| Formula | Symmetry | Case | experimental value | Method | Remark | Result |
|---|---|---|---|---|---|---|
| ordered SnS1.25Se0.75 | No. 1 | neutral S self-interstitial (S_i), 24-atom simulation cell | - | PBE+D3(BJ) | - | maximum change in position of a host atom 0.428 Å |
| rhombohedral Cr2S3 | - | As incorporated on the S sublattice (As_S), 1-in-18 replacement | - | GGA-PBEsol | - | total spin moment m_s of the cell 0.999 μB; maximum local spin moment 2.463 μB |
| AlBP2 | R3m | Hg substituting for B, 1 in 7 | - | rSCAN | - | calculated largest E_g near the Fermi energy 1.037 eV; calculated energy of the lowest unoccupied state relative to the highest occupied state 0.000 eV |
| CoPd(001) | No. 227 | film thickness 7.5 Å | - | PW91 | - | DOS near E_F (about ±0.2 eV) 1.272 states/eV per atom; electron spin polarization in an energy window around E_F -74.35 %; maximum local spin moment 2.049 μB |
| Ba2CaF6(11-20) | No. 164 | film thickness 4.2 Å | - | WC | - | E_vac − E_VBM 6.54 eV |
| Ta2O5 | Cmmm | N substituting for O (site 3 of 3), 1 in 20 | - | GGA-PBE | - | total spin moment m_s of the cell 1 μB; maximum local spin moment 0.521 μB |
| PbCaH4 | Pmn21 | - | - | GGA-PBEsol | - | cell volume per atom 12.4 Å3/atom |
| ordered W0.5Mo0.5Se2 | No. 51 | free-standing 2D crystal, 4L | bulk W0.5Mo0.5Se2 (alloy, P63/mmc): smallest direct gap = 1.56 eV (optical absorption at room temperature) | r2SCAN+rVV10 | - | calculated smallest direct gap 1.298 eV |
| FeRh2Sb | No. 139 | - | - | GGA-PBE | - | cell volume per atom 15.1 Å3/atom |
| CuPt-ordered In2AsSb | R3m | (11-20) surface, 4.5 Å film | - | PET-OMAD-S (machine-learned potential) | - | specific surface energy 0.39 J/m2 |
| ordered Mg0.5Zn0.5O | No. 156 | neutral Mg antisite on the Zn site (Mg_Zn), pure-element reservoirs, 36-atom supercell | - | revTPSS | doubtful: it includes the strain energy of another functional's geometry | defect formation energy -2.60 eV |
| t-ZrO2(100) | - | film thickness 3.6 Å | - | GGA-PBE | - | mean nearest-neighbour distance 1.997 Å; separation of the film's two opposite outermost atomic planes 1.893 Å; smallest interatomic separation 1.997 Å |